{"formula": "tetragonal SbVO4", "sg": "I41/amd, #141", "xc": "PBEsol+DMFT", "largest local d moment surviving at long times in the paramagnet [μ_B]": 0.000, "max. instantaneous d moment [μ_B]": 1.490}
{"formula": "tetragonal ordered Mg0.75Zn0.25Se", "sg": "I-42m, #121", "xc": "DSH", "computed lowest direct band-gap energy E_dir [eV]": 4.059}
{"formula": "tetragonal Na3Au2I", "sg": "P4/mmm, #123", "xc": "HSE06", "remark": "doubtful: it includes the strain energy of another functional's geometry", "formation energy [eV/atom]": -0.5}
{"formula": "tetragonal ordered In0.5Ga0.5BN2", "sg": "I-42m, #121", "xc": "PBEsol", "bulk elastic modulus [GPa]": 239}
{"formula": "monoclinic Ca3ZnO4", "sg": "Pm, #6", "xc": "r2SCAN", "static dielectric constant": 11}
{"formula": "monoclinic MgWS4", "sg": "P2/c, #13", "case": "biaxially strained by -4.5% in the (100) plane, cell otherwise fixed", "xc": "TASK", "computed band gap [eV]": 0.3}
{"formula": "h-boron nitride", "case": "biaxially strained by +2.4% in the (0001) plane, cell otherwise fixed", "xc": "HSE06", "computed band gap [eV]": 5.4, "measured": "unstrained BN (P63/mmc): optical gap 5.96 eV (deep-UV photoluminescence)"}
{"formula": "GeSi4", "sg": "I-4m2", "xc": "GFN1-xTB (tight binding)", "cell volume per atom [Å^3/atom]": 22}
{"formula": "tetragonal TaRu2Si", "sg": "P4/mmm, #123", "xc": "PET-OMAD-S (machine-learned potential)", "formation energy [eV/atom]": -0.6}
{"formula": "tetragonal La2NiCuC", "sg": "P4/mmm, #123", "case": "fixed La2NiZnC cell", "xc": "PBEsol", "computed band gap [eV]": 0.0}
{"formula": "tetragonal Y2NBi", "sg": "P4/nmm, #129", "case": "+2% (110) biaxial strain", "xc": "PBEsol", "N(E) within ~0.2 eV of EF [states/eV per atom]": 0.100, "strain energy [meV per atom]": 9.950, "average in-plane stress (tensile positive) [GPa]": 3.366}
{"formula": "hexagonal ordered In0.25Al0.75Se", "sg": "P63mc, #186", "xc": "rVV10", "elastic modulus C13 [GPa]": 11.86, "elastic modulus C33 [GPa]": 38.34, "elastic modulus C44 [GPa]": 8.33, "Poisson's ratio from the Hill-averaged bulk and shear moduli": 0.271}
{"formula": "TiTa2W3N6", "sg": "P3m1", "xc": "r2SCAN", "formation energy [eV/atom]": -0.8}
{"formula": "rhombohedral RbIrF6 (rubidium hexafluoroiridate(V))", "sg": "R-3m, #166", "xc": "HSE06", "remark": "doubtful", "effective mass of electrons [m₀]": 7.15}
{"formula": "orthorhombic ordered Hg0.4Zn0.6S0.4Te0.6", "sg": "Imm2, #44", "case": "-2% uniaxial strain parallel to [100]", "xc": "PBEsol", "remark": "without LO-TO splitting", "top zone-centre optical mode [cm^-1]": 273}
{"formula": "monoclinic HgZn2Te3", "sg": "C2, #5", "xc": "r2SCAN", "lattice constant a [Å]": 7.823, "b-axis lattice constant [Å]": 4.276, "unit-cell parameter c [Å]": 10.11, "density [g/cm^3]": 7.032, "mean NN distance [Å]": 2.676, "conventional unit cell angle β [deg]": 93.77}